formula  space group  case  functional  remark  result  experiment
TaAg  Pm-3m  same cell size and shape as TaRu  r2SCAN meta-GGA  -  reflectance at 589 nm 57.04 %; index of refraction at 589 nm 2.490; k at 589 nm 3.317; index of refraction at 193 nm 2.655; k at 193 nm 2.104  -
In4Al2NAs5  P3m1  -1% biaxial strain in the (0001) plane  PET-OMat-S (machine-learned potential)  -  strain energy Es 1.847 meV per atom; mean in-plane normal stress in the tension-positive convention -1.188 GPa  -
MgZnSSe  P2/m  external pressure of 3 GPa  vdW-DF3-opt1  -  D(E) averaged from about 0.2 eV below to about 0.2 eV above EF 0.192 states/eV per atom  -
W  Im-3m  -  TM  -  volume per atom 15.9 A^3/atom  volume 15.85 Å³/atom (298 K, diffraction)
FeBiO  R-3m  -  GGA-PBEsol  doubtful: it relaxed to a cell whose proportions differ from the given one's by over 8%  E_form -0.51 eV/atom  -
Zr3In  P6_3/mmc  -  MACE-MPA-0 (machine-learned potential)  -  bulk modulus 98 GPa  -
TaCo2Al  Fm-3m  -1% (110) biaxial strain  EAM (force field)  -  volume per atom 13.6 A^3/atom  -
Pb2Hg3S4Se  R3m  -  r2SCAN meta-GGA  -  density 6.707 g/cm3; mean distance to the closest neighbouring atom 2.657 Å; cell parameter a 4.266 Å; lattice parameter c 57.66 Å; average distance from the Hg site to its 4 nearest neighbors 2.605 Å  -
Ba2CdAs2  Ibam  -  MS0  -  hole eff. mass (directional harmonic avg.) 0.514 mₑ  -
PtNO2F6  Cmmm  -  rev-vdW-DF2  -  D(E) averaged from about 0.2 eV below to about 0.2 eV above EF 0.708 states/eV per atom; electron spin polarization in an energy window around EF -71.44 %; maximum local spin moment 0.454 Bohr magnetons  -
Al4ZrTi2O12  R-3  +3% uniaxial strain along [11-20]  DFT-LDA  -  calculated minimum direct band gap 3.088 eV  -
GaAl3As4  R3m  -3% biaxial strain in the (0001) plane  WC  -  strain energy Es 21.38 meV per atom; mean in-plane normal stress in the tension-positive convention -5.175 GPa  -
Au5Zn4Al  P4/mmm  -  HSE06 hybrid DFT  -  D(E) averaged from about 0.2 eV below to about 0.2 eV above EF 0.209 states/eV per atom  -
YZrTiNi9  R3m  +1% (0001) biaxial strain  HSE06 hybrid DFT  -  D(E) averaged from about 0.4 eV below to about 0.4 eV above EF 0.641 states/eV per atom; strain energy Es 2.489 meV per atom; mean in-plane normal stress in the tension-positive convention 2.994 GPa  -
C12H12N2Te2  P-1  -1.2% uniaxial strain parallel to [001]  HSE06+D3(BJ)  -  calculated band gap 2.15 eV  -
InGaCrAlO6  R3  moments aligned in the same direction  GGA-PBEsol  -  maximum local spin moment 2.327 Bohr magnetons  -
Pt4Fe4Ga  I4/mmm  -  GGA-PBEsol  -  volume per atom 13.4 A^3/atom  -
Sc2YS  R-3m  -  r2SCAN meta-GGA  -  ΘD (elastic) 313.7 K  -
γ-Si3N4  -  -1.6% uniaxial strain parallel to [110]  LAK  -  calculated band gap 4.29 eV  unstrained Si3N4 (γ, spinel, Fd-3m): band gap 5.05 eV
rhombohedral BiAlO3  -  +2% (10-10) biaxial strain  HSE06 hybrid DFT  doubtful  electron band mass 0.35 mₑ  -
C8H12  C2/c  external pressure of 6 GPa  r2SCAN+D3(BJ)  without LO-TO splitting  top zone-centre optical mode 3294 cm^-1  -
Au3In  Pmmn  +2.25% (001) biaxial strain  r2SCAN meta-GGA  -  cell parameter a 4.803 Å; unit-cell parameter b 6.160 Å; lattice parameter c 5.038 Å; density 15.72 g/cm3; mean distance to the closest neighbouring atom 2.925 Å; shortest In nearest-neighbour distance 2.923 Å  Au3In (Pmmn): a = 4.746, b = 5.864, c = 5.168 Å (diffraction, on the paper's own axes)
ScBi3Sb2Te9  P3m1  -  rev-vdW-DF2  -  calculated band gap 0.31 eV  -
CsRhS2  R3m  -  PET-OMAD-S (machine-learned potential)  -  Voigt–Reuss–Hill shear modulus 35.04 GPa; E_VRH 89.86 GPa; second-order elastic constant C11 129.6 GPa; second-order elastic constant C12 50.60 GPa; second-order elastic constant C13 39.32 GPa; second-order elastic constant C33 106.5 GPa  -
Al8PAs5Sb2  R3m  -1% (11-20) biaxial strain  GGA-PBEsol  doubtful: the gap is so narrow that the bands may be inverted  electron band mass 0.35 mₑ  -
Zn9Te2SeC9  P-62m  -  GGA-PBEsol  -  volume per atom 13.4 A^3/atom  -
YLuSn  P4/nmm  -  PET-OMAD-S (machine-learned potential)  -  Voigt–Reuss–Hill shear modulus 30.59 GPa; E_VRH 78.39 GPa; second-order elastic constant C11 84.26 GPa; second-order elastic constant C12 55.28 GPa; second-order elastic constant C13 31.97 GPa; second-order elastic constant C33 133.2 GPa  -
TaAlGe  I4mm  -  r2SCAN meta-GGA  -  E_form -0.09 eV/atom  -
Mn2Fe3Pt3  R-3m  -  PET-OMat-S (machine-learned potential)  not the ground state  second-order elastic constant C44 48.96 GPa; polycrystalline Poisson's ratio ν (Hill average) 0.323; polycrystalline P-wave velocity 4.269 km s⁻¹; S-wave velocity of the polycrystalline material 2.184 km s⁻¹; ΘD (elastic) 302.3 K  -
MnNi5  P-62m  -  PET-OMat-S (machine-learned potential)  -  bulk modulus 106 GPa  -
Mn2Hf2CSi2  I4/mmm  spins antiparallel between neighbouring (001) planes  r2SCAN+SOC  -  magnetization M 0.00 Bohr magnetons per atom  -
NbAs  I4_1md  -2.25% uniaxial strain parallel to [110]  HSEsol  -  calculated band gap 0.00 eV  unstrained NbAs (I41md): band gap 0 eV (a metal, no gap)